compound; symmetry; case; measured; method; remark; result
rhombohedral Mg2AlNbO6; R3; R3 order with 23% unlike pairs; -; WC; doubtful: it includes the strain energy of another functional's geometry; energy relative to the R3 order with 46% unlike pairs 21.78 meV/atom
anatase hafnium oxide; -; -; HfO2 (monoclinic, P21/c): smallest direct gap 5.61 eV (powder, 300 K, diffuse reflectance); mBJ; -; calculated smallest direct gap 6.306 eV
In5AlAs6; Cm; -; -; DFT (PBEsol); doubtful: it includes the strain energy of another functional's geometry; formation energy -0.22 eV/atom
orthorhombic WMoO6; Pmm2; at 10 GPa; -; DFT (PBE); -; "lattice constant a 3.745 Å; lattice constant b 7.441 Å; lattice constant c 3.883 Å; density 5.768 g/cm³; mean distance to the nearest neighbour 1.814 Å; shortest distance from W to its first shell of neighbours 1.772 Å"
trigonal Si6C5Ge; P3m1; -; -; r2SCAN+rVV10; -; volume 12.4 Å³/atom
hexagonal MgSnSSe; P-6m2; at 3 GPa; -; r2SCAN meta-GGA; -; calculated smallest direct gap 0.475 eV
tetragonal Sc2GaAlN4; P4/mmm; -; -; DFT (PBEsol); -; formation energy -1.30 eV/atom
rhombohedral PtFe; R-3m; -; PtFe (P4/mmm): ordered moment 2.8 μB (for Fe); DFT-LDA; -; "density of states within about 0.2 eV of the Fermi level 0.837 states/eV per atom; mean Fermi velocity 4.247 10⁵ m/s; spin polarisation near the Fermi level -32.77 %; largest spin moment on one atom 2.718 μB"
trigonal Cu2GaAlO4; P-3m1; +1.2% biaxial strain in the (10-10) plane; -; DFT (PBEsol); -; lowest optical phonon at the zone centre (negative if imaginary) 66.61 cm⁻¹
trigonal Y3C2Br; P-3m1; +0.75% biaxial strain in the (0001) plane; -; DFT (PBEsol); -; "energy relative to the unstrained cell 1.140 meV/atom; mean in-plane stress, positive in tension 1.652 GPa"
orthorhombic Na9Ga4; Cmcm; -; -; DFT-LDA; doubtful: it includes the strain energy of another functional's geometry; formation energy -0.01 eV/atom
orthorhombic magnesium silicon nitride; -; on the lattice of MnSiN2; MgSiN2 (Pna21): smallest direct gap 6.35 eV (film, optical transmittance); DFT (PBEsol); -; calculated smallest direct gap 4.612 eV